Calculated properties

formula; space group; system; functional; remark; result; measured
digallium pentatelluride (Ga2Te5); Cmc21; isolated sheet, layer number N = 1; HISS; -; "calculated Eg^dir 1.887 eV; directional harmonic mean hole mass ⟨1/mh*⟩⁻¹ 0.408 m₀"; Ga2Te5 (I4/m): smallest direct gap 1.36 eV (film, optical absorption corrected for scattering)
HfWS4(1 0 0) slab; P21; 11.3 Å thick film; HSE03; doubtful: the gap is so narrow that the bands may be crossed or inverted; calculated Eg^dir 0.215 eV; -